DFT results

Ga2In3P5 in R3m by SevenNet-0 (machine-learned potential) (remark: without LO-TO splitting) -> ω_max(Γ) 335 1/cm
Al2Se2Te in R3m by DFT-LDA (remark: without LO-TO splitting) -> ω_max(Γ) 357 1/cm
NbW in Cmmm, +1.5% uniaxial strain along [010] by optB88-vdW (remark: without LO-TO splitting) -> ω_max(Γ) 226 1/cm
lead bromide (PbBr2) in P42/mnm, +1% biaxial strain in the (001) plane, other dimensions held by DFT (PBEsol) (remark: without LO-TO splitting) -> ω_max(Γ) 144 1/cm
LaLuO3 in R-3c by SevenNet-l3i5+D3(BJ) (machine-learned potential) (remark: without LO-TO splitting) -> ω_max(Γ) 659 1/cm
zinc-blende ZnS, +2% biaxial strain in the (111) plane, other dimensions held by PET-OMAD-S+D3(BJ) (machine-learned potential) (remark: without LO-TO splitting) -> ω_max(Γ) 276 1/cm; vs experiment: unstrained ZnS (F-43m): highest zone-centre phonon = 277 cm⁻¹ (Raman scattering at room temperature)
h-MgO in P63/mmc, -0.8% biaxial strain in the (11-20) plane by PET-OMat-S (machine-learned potential) (remark: without LO-TO splitting) -> ω_max(Γ) 536 1/cm; vs experiment: unstrained MgO (rocksalt, Fm-3m): highest zone-centre phonon = 396.5 cm⁻¹ (single crystal, 295 K, infrared reflectance)
B20 cobalt monosilicide in P213, +0.8% biaxial strain in the (111) plane by GFN1-xTB (tight binding) (remark: without LO-TO splitting) -> ω_max(Γ) 409 1/cm; vs experiment: unstrained CoSi (B20 cubic, P213): highest zone-centre phonon = 423.4 cm⁻¹ (single crystal, 40 K, inelastic neutron scattering)
layered alpha-lithium aluminate, +0.5% biaxial strain in the (0001) plane by PET-OMat-S (machine-learned potential) (remark: without LO-TO splitting) -> ω_max(Γ) 692 1/cm
Nb5TaSb6 in Cm by PET-MAD-S 1.6 (machine-learned potential) (remark: without LO-TO splitting) -> ω_max(Γ) 238 1/cm
SnPb2Ge in P-4m2 by DFT (PBEsol) (remark: without LO-TO splitting) -> ω_max(Γ) 173 1/cm
AlGaP2 in Pmc21, -1.2% uniaxial strain along [001] by DFT (PBEsol) (remark: without LO-TO splitting) -> ω_max(Γ) 438 1/cm